DFT results

orthorhombic Ba1 Pb4 S5 [#71]
functional: r2SCAN
calculated smallest direct gap: 1.420 eV

monoclinic potassium tetrachlorozincate [#12]
functional: HSE06
calculated smallest direct gap: 5.666 eV

triclinic C6H8I4Hg2N2 [#2]
functional: HSE12
calculated smallest direct gap: 3.670 eV

orthorhombic O3 Pb1 Zn2 [#71]
functional: DD-RSH-CAM+SOC
calculated smallest direct gap: 3.025 eV

orthorhombic Ba1 O1 Se2 Si1 [#19]
functional: r2SCAN
calculated smallest direct gap: 3.516 eV

rhombohedral C1 O1 Se1 [#160], at 4 GPa
functional: LDA
calculated smallest direct gap: 3.072 eV

monoclinic Ga4 Nb3 O16 Ta1 [#5]
functional: GW (G₀W₀@r²SCAN)
calculated smallest direct gap: 5.054 eV

rhombohedral Hf1 Pt1 Se6 Sn1 [#146], at 2 GPa
functional: HSE12
calculated smallest direct gap: 2.022 eV

XeC2O4F2 [C2/m]
functional: r²SCAN+D3(BJ)
calculated smallest direct gap: 4.068 eV

orthorhombic barium metaniobate [#51]
functional: HSE06
calculated smallest direct gap: 3.838 eV
experiment: BaNb2O6 (C2221): band gap 3.84 eV (powder, diffuse reflectance)

cubic Ca2 O6 Sb1 Sc1 [#225]
functional: DD-RSH-CAM
calculated smallest direct gap: 6.808 eV

C4H5BrIN3 [P-1]
functional: r2SCAN
calculated smallest direct gap: 2.387 eV

trigonal Bi2 O6 Ra1 [#162]
functional: M05
calculated smallest direct gap: 4.022 eV

Sr2Nb2O7 [Cmc21]
functional: TASK
calculated smallest direct gap: 3.780 eV
experiment: band gap 4.1 eV ((110) layered perovskite)

rhombohedral Al1 Cd1 S1 Sb1 [#160]
functional: HSE06
calculated smallest direct gap: 1.030 eV

C5FeO5 [C2/c]
functional: HSE06
calculated smallest direct gap: 4.868 eV